Calculated properties

[vdW-DF-cx] HfW3C2 in P6_3/mmc, hexagonal, biaxial ε∥ = +1%, (0001) plane: volume = 13.4 Å³ per atom
[GGA-PBEsol] AlIn3NSb3 in R3m, rhombohedral, biaxial ε∥ = -1.2%, (0001) plane: strain normal to the (0001) plane = 0.878 %
[r2SCAN+D3(BJ)] Al2SeS in P3m1, trigonal, biaxial ε∥ = +3%, (0001) plane: theoretical smallest direct gap = 2.287 eV
[GGA-PBE] CoAuAs2S2 in P2_1, monoclinic, biaxial ε∥ = -3%, (010) plane: longest distance from As to its first shell of neighbours = 2.592 Å, strain normal to the (010) plane = 2.873 %
[WC] CsBr in P63/mmc: formation energy = -2.07 eV per atom; vs measured: CsBr (Pm-3m): formation enthalpy -405.8 kJ/mol (298.15 K, evaluated thermochemical data)
[GGA-PBEsol] SnGe2N4 in Imma, orthorhombic, biaxial ε∥ = -1%, (001) plane: hole mass (harmonic mean over directions) = 0.694 m_e, energy relative to the unstrained cell = 2.514 meV/atom, mean in-plane stress, positive in tension = -3.713 GPa
[GGA-PBEsol] Sr2HfSnO6 in I4/m, tetragonal: energy relative to the P4/mmm structure = -40.24 meV/atom
[MACE-MPA-0 (machine-learned potential)] OsMnCoSi in F-43m, cubic: bulk modulus = 219 GPa
[GGA-PBE] YIn3N4 in Cmmm, orthorhombic: formation energy = -0.17 eV per atom
[PET-OMat-S (machine-learned potential)] MgCd2HgTe4 in Pm, monoclinic, [010]–[100] shear strain: +3.38%: energy relative to the unstrained cell = 1.961 meV/atom, shear stress = 0.515 GPa
[GGA-PBEsol] CuAl2CGe in P3m1: density of states within about 0.2 eV of the Fermi level = 0.251 states/eV per atom
[LDA] NiO2 in Fd-3m, cubic: theoretical smallest direct gap = 1.198 eV
[LDA] Ge2Sc2Se5 in P-3m1, trigonal: theoretical smallest direct gap = 0.700 eV
[r²SCAN] W2TeO9 in Cm, monoclinic: electron effective mass = 0.56 electron masses
[PET-OMAD-S (machine-learned potential)] MoReS4, sheet, +0.8% biaxial strain in its plane (remark: without LO-TO splitting): highest zone-center phonon = 405 cm⁻¹
[GGA-PBEsol] Hf2Zr2N3 in R3m, rhombohedral: formation energy = -1.70 eV per atom